Calculated properties

Within RS-DDH, Pb$_{Tl}$ in Al1 F5 Tl2 in #63 (1 in 8) is found to have a calculated width of the largest electronic gap close to E$_F$ of 3.481 eV, a calculated HOMO-LUMO energy gap ΔE$_{HL}$ of 2.775 eV, a total spin magnetic moment of the cell of 1 μB and a largest atomic spin magnetic moment of 0.189 μB.

Within HSE06+D3(BJ), V$_{Ga}^{×}$ in Ga1 I2 in #12 (24-atom cell) is found to have a calculated width of the largest electronic gap close to E$_F$ of 1.541 eV, a calculated HOMO-LUMO energy gap ΔE$_{HL}$ of 0.242 eV and a largest atomic spin magnetic moment of 0.158 μB.

Within DD-RSH-CAM, Pt substituting for Ti in karrooite (MgTi2O5) in Cmcm (1 in 12) is found to have a calculated width of the largest electronic gap close to E$_F$ of 5.311 eV and a calculated HOMO-LUMO energy gap ΔE$_{HL}$ of 5.311 eV. Experiment gives undoped MgTi2O5 (Cmcm) a band gap of 3.6 eV (298 K).

Within WC, Al substituting for In in In2S3 in R-3c (1 in 12) is found to have a calculated width of the largest electronic gap close to E$_F$ of 0.463 eV and a calculated HOMO-LUMO energy gap ΔE$_{HL}$ of 0.463 eV. In the lab, undoped In2S3 (I41/amd) shows a band gap of 2.12 eV (powder, optical characterisation).

V$_{Cd}^{×}$ (next to 4 Se) in Cd2 Mg2 Se3 Te1 in #160 (32-atom cell) was studied in HSE06 (remark: doubtful: the moment doesn't fit the electron count, so bands are partly filled on this k-mesh), where its calculated width of the largest electronic gap close to E$_F$ equals 1.813 eV, its calculated HOMO-LUMO energy gap ΔE$_{HL}$ equals 0.000 eV, its total spin magnetic moment of the cell equals 1 μB and its largest atomic spin magnetic moment equals 0.268 μB.

Ag1 Al2 Li1 Se4 in #121 was studied in HISS, where its calculated width of the largest electronic gap close to E$_F$ equals 3.007 eV and its calculated HOMO-LUMO energy gap ΔE$_{HL}$ equals 3.007 eV.

V$_{Te}^{×}$ (site 1 of 2) in Ge4 S1 Se1 Te2 in #160 (32-atom cell) was studied in AM05, where its calculated width of the largest electronic gap close to E$_F$ equals 0.370 eV and its calculated HOMO-LUMO energy gap ΔE$_{HL}$ equals 0.370 eV.

Within DD-RSH-CAM, P$_{Zn}$ (4-fold site) in tetragonal Zn$_2$TiO$_4$ (1 in 8) is found to have a calculated width of the largest electronic gap close to E$_F$ of 2.047 eV, a calculated HOMO-LUMO energy gap ΔE$_{HL}$ of 2.047 eV, a total spin magnetic moment of the cell of 1 μB and a largest atomic spin magnetic moment of 0.370 μB. Experimentally, undoped Zn2TiO4 (cubic inverse spinel, Fd-3m) has an optical gap of 3.44 eV (direct Tauc plot, phase assigned within multiphase powder, diffuse reflectance Tauc plot).

Within PBE0, Al$_{Ga}$ in Ga2 In3 N5 in #119 (1 in 10) is found to have a calculated width of the largest electronic gap close to E$_F$ of 1.849 eV and a calculated HOMO-LUMO energy gap ΔE$_{HL}$ of 1.849 eV.

Within r2SCAN, Ba1 F1 O4 Ru1 in #12 is found to have a calculated width of the largest electronic gap close to E$_F$ of 1.905 eV and a calculated HOMO-LUMO energy gap ΔE$_{HL}$ of 0.000 eV.

C2 Li1 Lu1 O6 in #148 was studied in DD-RSH-CAM, where its calculated width of the largest electronic gap close to E$_F$ equals 9.466 eV and its calculated HOMO-LUMO energy gap ΔE$_{HL}$ equals 9.466 eV.

Within r2SCAN, S$_{Pb}^{×}$ in Pb1 S1 Se1 Sn1 in #11 (32-atom cell) is found to have a calculated width of the largest electronic gap close to E$_F$ of 0.594 eV and a calculated HOMO-LUMO energy gap ΔE$_{HL}$ of 0.000 eV.

Mn$_{Li}$ (12-fold site) in Li8 O6 Pt1 in #148 (6.25% Mn) was studied in PBEsol, where its calculated width of the largest electronic gap close to E$_F$ equals 1.426 eV and its calculated HOMO-LUMO energy gap ΔE$_{HL}$ equals 1.426 eV.

Cd6 Hg1 Se1 Te6 in #160 was studied in r²SCAN+D4, where its calculated width of the largest electronic gap close to E$_F$ equals 0.520 eV and its calculated HOMO-LUMO energy gap ΔE$_{HL}$ equals 0.520 eV.

Within DD-r²SCANH, S1 Se2 in #1 is found to have a calculated width of the largest electronic gap close to E$_F$ of 2.369 eV and a calculated HOMO-LUMO energy gap ΔE$_{HL}$ of 2.369 eV.

Within HSE03, Al$_{In}$ in Ag1 Cd2 In1 S4 in #121 (1 in 5) is found to have a calculated width of the largest electronic gap close to E$_F$ of 1.696 eV and a calculated HOMO-LUMO energy gap ΔE$_{HL}$ of 1.696 eV.

N$_{O}$ (4-fold site) in C2 Na1 O2 in #14 (6.25% N) was studied in r²SCANh, where its calculated width of the largest electronic gap close to E$_F$ equals 2.102 eV, its calculated HOMO-LUMO energy gap ΔE$_{HL}$ equals 2.102 eV, its total spin magnetic moment of the cell equals 1 μB and its largest atomic spin magnetic moment equals 0.334 μB.

Within TASK, Sb$_{Bi}$ in Bi4 Cu3 La3 in #220 (1 in 16) is found to have a calculated width of the largest electronic gap close to E$_F$ of 0.646 eV and a calculated HOMO-LUMO energy gap ΔE$_{HL}$ of 0.646 eV.

Within PBEsol, a neutral O vacancy (4-fold site) in Sr2ZrTiO6 in I4/m (30-atom cell) (remark: doubtful: the moment doesn't fit the electron count, so bands are partly filled on this k-mesh) is found to have a calculated width of the largest electronic gap close to E$_F$ of 2.095 eV and a calculated HOMO-LUMO energy gap ΔE$_{HL}$ of 0.000 eV.

Within mBJ, S substituting for Se in wurtzite MgSe in P63mc (1 in 18) is found to have a calculated width of the largest electronic gap close to E$_F$ of 4.101 eV and a calculated HOMO-LUMO energy gap ΔE$_{HL}$ of 4.101 eV. In experiments on undoped MgSe (zinc blende, F-43m), the band gap is 4.05 eV (300 K).

Te$_{O}$ in rutile GeO$_2$ in #136 (1 in 32) was studied in PBEsol+D3(BJ), where its calculated width of the largest electronic gap close to E$_F$ equals 0.446 eV and its calculated HOMO-LUMO energy gap ΔE$_{HL}$ equals 0.446 eV. In the lab, undoped GeO2 (rutile, P42/mnm) shows a band gap of 4.6 eV (single crystal, spectroscopic ellipsometry).

C$_{As}$ (site 6 of 6) in Al3 As6 B2 Ga1 in #156 (1 in 18) was studied in HSE06, where its calculated width of the largest electronic gap close to E$_F$ equals 1.017 eV and its calculated HOMO-LUMO energy gap ΔE$_{HL}$ equals 0.000 eV.

Li substituting for Zn in Zn2Sn2P3Sb in C2 (12.5% Li) was studied in r2SCAN, where its calculated width of the largest electronic gap close to E$_F$ equals 0.694 eV and its calculated HOMO-LUMO energy gap ΔE$_{HL}$ equals 0.000 eV.

Ag1 In1 S5 Zn3 in #1 was studied in PBEsol, where its calculated width of the largest electronic gap close to E$_F$ equals 1.181 eV and its calculated HOMO-LUMO energy gap ΔE$_{HL}$ equals 1.181 eV.